Calculated properties

DFT-HSE06 run on AsC3In5 in P63mc, #186 finished: calculated bandgap energy = 0.0 eV
optB86b-vdW run on CdHg2S6Zn3 in P1, #1 finished: calculated bandgap energy = 0.9 eV
DFT-HSE06 run on AlAsIn2N2 in P3m1, #156, under biaxial strain of +2% in the (0001) plane finished: calculated bandgap energy = 0.0 eV
HSE12s run on HgMgS4Zn2 in I-4, #82 finished: calculated bandgap energy = 2.7 eV
DFT-HSE06 run on CuC2N3 (copper(I) dicyanamide) in Pnma, #62, at p = 4 GPa finished: calculated bandgap energy = 3.6 eV
HSEsol run on AsGa3In3Sb5 in Pm, #6 finished: calculated bandgap energy = 0.3 eV
N12-SX run on PtS2F2 in C2/m, at 4.5 GPa finished: calculated bandgap energy = 0.0 eV
DFT-HSE06 run on Fe8MnPd3 in Pmmm, #47 finished: calculated bandgap energy = 0.0 eV
mBJ run on Cd2Mg3S3Se2 in Imm2, #44, under biaxial strain of +1.6% in the (010) plane finished: calculated bandgap energy = 3.1 eV
B3PW91 run on C4F4N4SSe3Sn4 in Pm, #6, +1.5% biaxial strain in (001), no Poisson relaxation finished: calculated bandgap energy = 3.7 eV
HSE06@PBE run on F2HNa in R-3m, #166 finished: calculated bandgap energy = 9.1 eV
DFT-HSE06 run on Sn3Te4 in C2/m, #12 finished: calculated bandgap energy = 0.0 eV
DFT-HSE06 run on CoLa5Sn in P4/mmm, #123 finished: calculated bandgap energy = 0.0 eV
DFT-HSE06 run on Cu3Li3P2S8 in P1, #1 finished: calculated bandgap energy = 3.1 eV
DFT-HSE06 run on Al4CoCuNi2 in P4mm, #99 finished: calculated bandgap energy = 0.0 eV
MS2 run on S3Se5W4 in Pm, #6, under biaxial strain of +1.6% in the (001) plane finished: calculated bandgap energy = 0.8 eV
HSE06+D3(BJ) run on Ga4SSe3 in P63mc, #186, uniaxial strain ε = -1.2% along [1-100] finished: calculated bandgap energy = 1.9 eV
DFT-HSE06 run on WTe3Se8 in R-3m finished: calculated bandgap energy = 0.0 eV
DFT-PBEsol run on Ir2CuAl4 in R-3m finished: calculated bandgap energy = 0.0 eV
rVV10 run on C4O2Se4 in P21/c, #14, lattice parameters set to C4O2S4 values finished: calculated bandgap energy = 2.0 eV
HSEsol run on AgAlTe2 (silver aluminum telluride) in Amm2, #38 finished: calculated bandgap energy = 0.0 eV [observed: AgAlTe2 (I-42d): band gap 2.3 eV]
DFT (LDA) run on In2Si2O7 (indium disilicate) in Fd-3m, #227, +3.6% shear, axes [001] and [110] finished: calculated bandgap energy = 1.9 eV
PBEsol0 run on Al3AsInP3 in Pmm2, #25 finished: calculated bandgap energy = 2.7 eV
rev-vdW-DF2 run on AlTa2 in I4/mmm, #139 finished: calculated bandgap energy = 0.0 eV [observed: AlTa2 (P42/mnm): band gap 0 eV (metallic, no gap)]
AM05 run on C7Cr3Ta4 in R3, #146, 120° spin structure finished: calculated bandgap energy = 0.0 eV
DFT-HSE06 run on AlAuCuInTe4 in I-4, #82 finished: calculated bandgap energy = 0.8 eV
GW (G₀W₀@r2SCAN) run on C2N2Se2Sn in P-1, #2, at p = 2 GPa finished: calculated bandgap energy = 3.3 eV
DFT-HSE06 run on Mo3S2SnTe6 in P3m1, #156 finished: calculated bandgap energy = 0.0 eV
DFT-HSE06 run on In3S6Sc in R-3, #148, under biaxial strain of -1% in the (10-10) plane finished: calculated bandgap energy = 2.2 eV
DFT-HSE06 run on Cs2Rb2TeSe in C2/c, Imm2 order finished: calculated bandgap energy = 2.6 eV
evGW0@r2SCAN run on Cs3ClBr2 in P-3m1 finished: calculated bandgap energy = 7.5 eV
DFT-HSE06 run on Ag2BaGeS3Se in P21, #4, under biaxial strain of -2% in the (100) plane finished: calculated bandgap energy = 1.6 eV